Computed values

| compound | symmetry | theory | remark | result | experimental value |
|---|---|---|---|---|---|
| lithium tetrafluoroaurate | C2/c | r²SCAN | - | atomic volume 12.8 Å3/atom | volume = 12.22 Å³/atom (diffraction) |
| silver tetraiodomercurate | P-42m | r2SCAN+rVV10 and r2SCAN | signs depend on the cell's orientation | piezoelectric strain constant d14 -41.4 pC/N; piezoelectric strain constant d36 -51.3 pC/N | - |
| CrN | Cmcm | r²SCAN | - | averaged Cr self-IFC 285 N/m; averaged N self-IFC 262 N/m | - |
| In<sub>7</sub>S<sub>10</sub> | R32 | r2SCAN+rVV10 | - | c<sub>v</sub> at 298 K 0.344 J/(g K) | - |